{"formula": "Y4Al2O", "sg": "I4/mmm, No. 139", "xc": "r²SCAN", "atomic volume [Å³ per atom]": 24.1}
{"formula": "ZnAl2Se2S2", "sg": "C2, No. 5", "xc": "r²SCAN", "atomic volume [Å³ per atom]": 22.5}
{"formula": "SeO2", "sg": "P42/mbc", "xc": "r²SCAN+rVV10", "atomic volume [Å³ per atom]": 14.5, "lab value": "volume = 14.58 Å³/atom (139 K, diffraction)"}
{"formula": "V2SiO5", "sg": "P-1, No. 2", "xc": "HSE", "atomic volume [Å³ per atom]": 10.4}